Calculated properties

r2SCAN+D4 predicts that omega-phase zirconium has an average volume per atom of 23.0 Å³/atom. Measurements on Zr (Im-3m) find a volume of 23.72 Å³/atom (diffraction).

r2SCAN meta-GGA predicts that YScTe$_{2}$S$_{2}$ in P1 has an average volume per atom of 26.3 Å³/atom.

r2SCAN meta-GGA predicts that AgGeSbSe$_{3}$ in Cc has an average volume per atom of 25.6 Å³/atom.

r2SCAN meta-GGA predicts that CoBe$_{8}$Ga in R$\bar{3}$m has an average volume per atom of 8.7 Å³/atom.

r2SCAN+U predicts that Cs$_{2}$CdCoO$_{4}$ in I$\bar{4}$ has an average volume per atom of 19.7 Å³/atom.

HSE06+D3 predicts that NaAlSn$_{3}$ in Pnma has an average volume per atom of 27.1 Å³/atom.

r2SCAN meta-GGA gives ThRu$_{4}$B$_{4}$ in I4$_{1}$/acd an average volume per atom of 11.9 Å³/atom.

HSE06 hybrid DFT gives thortveitite-type magnesium diarsenate an average volume per atom of 11.8 Å³/atom. Experimentally, it has a volume of 11.77 Å³/atom (diffraction).

vdW-DF3-opt2 predicts that Ba$_{3}$Al$_{2}$Si$_{3}$ in P$\bar{6}$2m has an average volume per atom of 29.5 Å³/atom.

r2SCAN+rVV10 predicts that Zn5(CN2)4(OH)F in Imm2 has an average volume per atom of 12.8 Å³/atom.

HSE06 hybrid DFT gives trizinc diphosphate in C2/c an average volume per atom of 14.2 Å³/atom. Measurements on it find a volume of 12.80 Å³/atom (diffraction).

r2SCAN meta-GGA predicts that CoNi$_{2}$ in Immm has an average volume per atom of 10.6 Å³/atom.

r2SCAN meta-GGA predicts that Ru$_{3}$OsSi$_{4}$ in R3 has an average volume per atom of 13.1 Å³/atom.

r2SCAN+rVV10 gives Cs$_{2}$HgGeSe$_{4}$ in C2/c an average volume per atom of 33.9 Å³/atom.

r2SCAN meta-GGA predicts that LiCuSi in Pnma has an average volume per atom of 14.0 Å³/atom.

r2SCAN meta-GGA predicts that Sc$_{3}$S$_{4}$ in Pm$\bar{3}$m has an average volume per atom of 19.6 Å³/atom.

r2SCANh predicts that chalcopyrite zinc germanium diphosphide has an average volume per atom of 19.9 Å³/atom. Measurements on it find a volume of 20.05 Å³/atom (diffraction).

rev-vdW-DF2 predicts that Ca$_{11}$Bi$_{2}$O$_{11}$ in I4/mmm has an average volume per atom of 15.3 Å³/atom.

HSE06 hybrid DFT gives CaPb$_{2}$TeO$_{6}$ in R3 an average volume per atom of 18.3 Å³/atom.

r2SCAN meta-GGA predicts that Mg$_{2}$Hf$_{3}$N$_{4}$ in R$\bar{3}$m has an average volume per atom of 12.6 Å³/atom.

r2SCAN+rVV10 gives InGa$_{2}$P$_{3}$ in P3m1 an average volume per atom of 21.8 Å³/atom.

r2SCAN meta-GGA gives BiIr2SbSe2 in P21, monoclinic an average volume per atom of 20.7 Å³/atom.

r2SCAN meta-GGA predicts that BaPd$_{4}$Sb$_{4}$ in Cmcm has an average volume per atom of 23.8 Å³/atom.

r2SCAN+U gives Li$_{2}$CrO$_{3}$ in Fddd an average volume per atom of 8.3 Å³/atom.